- Zr₄PtGa in I422: hybrid DFT (HSE06) (remark: doubtful: it includes the strain energy of another functional's geometry) formation energy -0.66 eV/atom
- Pt₂Pd₂Co₅ in C2/m: DFT-PBEsol density 13.23 g/cm³, mean distance to the nearest neighbour 2.484 Å, lattice constant a 10.96 Å, lattice constant b 3.736 Å, lattice constant c 5.801 Å, β of the conventional cell 108.5 °
- titanium(II) telluride (TiTe) in P6̄m2: DFT (LDA) formation energy -0.76 eV/atom
- Ba6MgHg in I4/mmm: r2SCAN+SOC formation energy -0.16 eV/atom
- HfW₂VO₈ in C222: DFT-PBEsol volume 11.1 Å³/atom
- Nb₁₂AlSi₅C₆ in P6̄2m: DFT (LDA) density of states within about 0.4 eV of the Fermi level 0.395 states/eV per atom
- CrAu₄Mg₃ in I4/mmm: SevenNet-l3i5 (machine-learned potential) (remark: not the ground state; doubtful: it relaxed to a cell whose proportions differ from the given one's by over 8%) elastic constant C44 32.44 GPa, Poisson's ratio (Hill average) 0.413, longitudinal speed of sound in a polycrystal 3.125 km/s, transverse speed of sound in a polycrystal 1.201 km/s, elastic Debye temperature 154.8 K
- C₂H₆Cl₂SO in P2₁: rVV10 volume 12.6 Å³/atom
- copper difluoride (CuF₂) in P4₂/mnm: mTASK (remark: not the ground state) largest spin moment on one atom 0.781 μB [experiment: CuF2 (P21/c): ordered moment = 0.75 μB (for Cu, at 1.9 K, by neutron diffraction, on a powder)]
- Mn3Pt12Cu in P4/mmm: DFT-PBEsol (remark: without LO-TO splitting) highest zone-center phonon 224 cm-1
- MnFe2Al4 in R-3m: hybrid DFT (HSE06) magnetic moment 0.96 μB/atom
- CdHgSe₂ in Fd3̄m: r2SCAN+SOC (remark: doubtful: it includes the strain energy of another functional's geometry) formation energy -0.37 eV/atom
- Pt4S in P-421c: rMS-RPBEl volume 14.9 Å³/atom
- SnGe₅Pb₂ in Pmm2, ε_[001] = -1.5%, uniaxial: DFT-PBEsol volume 28.3 Å³/atom
- ScTiCu₄In₂ in I4mm: DFT-PBEsol density of states within about 0.4 eV of the Fermi level 0.658 states/eV per atom, energy relative to the P4/mmm order with 100% unlike pairs 139.9 meV/atom
- C₈H₇ClO₂Ru in P1̄, pressure: 2 GPa: HSE06+D3 theoretical band gap 3.99 eV
- BaCaMg₄Bi₄ in Cmme: SevenNet-l3i5 (machine-learned potential) volume 32.7 Å³/atom
- Hf₃Se₄Te₂ in C2/m, pressure: 0.5 GPa: r2SCAN+D3(BJ) lattice constant a 14.54 Å, lattice constant b 3.812 Å, lattice constant c 9.075 Å, density 7.619 g/cm³, mean distance to the nearest neighbour 2.704 Å, shortest distance from Te to its first shell of neighbours 2.869 Å
- Cr₄InTe₈ in F4̄3m, noncoplanar tetrahedral spin state: WC magnetic moment 0.00 μB/atom
- ScTi₂B₆ in P6/mmm, lattice fixed to that of ScV₂B₆: DFT-PBEsol bulk modulus 306 GPa
- TiTa₂Mo in Pm3̄m: DFT (r2SCAN) volume 17.1 Å³/atom
- Sn2Cd2S3Se in Pmm2: DFT (r2SCAN) electron effective mass 0.47 m_e
- Ti2MoGe6 in C222, +0.5% biaxial strain in the (001) plane: TASK density of states within about 0.2 eV of the Fermi level 0.285 states/eV per atom
- ScSiSe3 in R-3, +4.5% biaxial strain in the (0001) plane, other dimensions held: r2SCANh theoretical band gap 2.20 eV
- RbKZnSe in F-43m: hybrid DFT (HSE06) formation energy -0.59 eV/atom
- In₄GaSb₂As₃ in Cm, under biaxial strain of +1% in the (100) plane: DFT (r2SCAN) theoretical band gap 0.00 eV
- HfRhPtZn in I4̄m2: DFT (LDA) density of states within about 0.2 eV of the Fermi level 0.282 states/eV per atom, mean Fermi velocity 7.335 10⁵ m/s
- B₅NPSb₃ in Cm: DFT-PBEsol density of states within about 0.2 eV of the Fermi level 0.049 states/eV per atom
- Sc₃Ag₂In in P4/mmm: PET-OMat-S (machine-learned potential) lowest optical phonon at the zone centre (negative if imaginary) 72.77 cm⁻¹
- Y₆Au₄AlGa in Fmmm: r2SCAN+D3(BJ)-ATM density of states within about 0.4 eV of the Fermi level 0.523 states/eV per atom
- BaSrCd₂ in R3m: r2SCAN+SOC formation energy -0.27 eV/atom
- LiCu₂F₆ in P321: SevenNet-l3i5 (machine-learned potential) volume 10.8 Å³/atom